Simulation summary

1. Hg4S3Te (Cm): PET-OMat-S (machine-learned potential) bulk modulus 42 GPa
2. CaZrBi2 (R-3m), +2.4% uniaxial strain along [1-100]: HSE06 calculated band gap 0.00 eV
3. ordered LaIn0.5Ga1.5Al2 (Amm2): r2SCAN density of states within about 0.2 eV of the Fermi level 0.497 states/eV per atom
4. Zn5CdMgSe7 (R3m): LDA mean electron mass 0.10 m_e
5. Al3InPAsSb2 (Amm2): r2SCAN+D3(BJ) mean electron mass 0.19 m_e
6. Rh (R-3m): r2SCAN (remark: without LO-TO splitting) top optical phonon 229 cm-1
7. Cd2BeSSe2 (P3m1): mTASK hole mass (harmonic mean over directions) 0.482 m_e
8. Al4Ga2N5P (P3m1): HSEsol+SOC volume 11.8 Å³/atom
9. VZrSb (I4/mmm): HSE06 calculated band gap 0.00 eV
10. MgIrGa (I4mm), +2% biaxial strain in the (001) plane: PBEsol volume 15.2 Å³/atom
11. AlLi2H5 (P4/mmm): r2SCANh volume 9.9 Å³/atom
12. ordered Ge0.7Si0.3 (R3m), +2.4% biaxial strain parallel to (11-20): HSEsol volume 22.3 Å³/atom
13. wurtzite BP, ε_biax = +1.5% in the (10-10) plane, all other strains zero: TM energy relative to the unstrained cell 7.228 meV/atom, mean in-plane stress, positive in tension 6.678 GPa
14. GaFe5 (Cmmm): r2SCAN longest distance from Ga to its first shell of neighbours 3.066 Å
15. SnZrSSe3 (Cm): GW (G₀W₀@r2SCAN) calculated band gap 1.40 eV
16. CuPdSrGe2 (I-4m2): HSE06 bulk modulus 81 GPa
17. Cu4Cd (I4/m): SCAN+rVV10 (remark: doubtful: it includes the strain energy of another functional's geometry) energy of formation 0.06 eV/atom
18. MgGeAsP (I212121): r2SCAN energy of formation -0.38 eV/atom
19. ScAcAgKSe4 (P2/m): MACE-MPA-0 (machine-learned potential) shear modulus (Hill average) 15.76 GPa, Young's modulus (Hill average) 41.77 GPa, highest zone-centre vibration of the computed cell 212.0 cm⁻¹, Poisson's ratio (Hill average) 0.326, longitudinal speed of sound in a polycrystal 3.339 km/s, transverse speed of sound in a polycrystal 1.698 km/s
20. Cu2PbO2 (I41/amd): PBEsol volume 14.7 Å³/atom; vs measured: Cu2PbO2 (C2/c): volume 15.08 Å³/atom (diffraction)
21. Bi3Zn2Ba4P (Cm): MACE-MPA-0 (machine-learned potential) energy of formation -0.76 eV/atom
22. BeMg3S2Te2 (R3m): HSEsol mean electron mass 0.26 m_e
23. β-HgS (F-43m), +0.5% axial strain in the [001] direction: BLYP calculated band gap 0.00 eV; vs measured: HgS (F-43m): optical gap 0.54 eV (film, absorption edge from transmission and reflection)
24. AuSi (Pnma): PBEsol energy of formation 0.04 eV/atom
25. In2Ga3Sb5 (R3m): HSE06 energy of formation -0.22 eV/atom
26. Ba2CuAuO4 (P4/mmm), -2% biaxial strain in the (100) plane: LDA calculated band gap 0.00 eV
27. Bi3O4Br (P4/mmm): PBEsol+D3 bulk modulus 74 GPa
28. YAuGa (P63/mmc): PBEsol elastic Debye temperature 285.3 K
29. Cd2PbSnSeTe3 (Pm): LDA mean electron mass 0.10 m_e
30. ScGaN2 (P3m1), -1.5% uniaxial strain along [1-100]: PBEsol volume 12.7 Å³/atom
31. AlSiS (C2/m): rVV10 volume 21.9 Å³/atom
32. In2Ga3Sb2As3 (Imm2): HSEsol calculated smallest direct gap 0.348 eV, hole mass (harmonic mean over directions) 0.068 m_e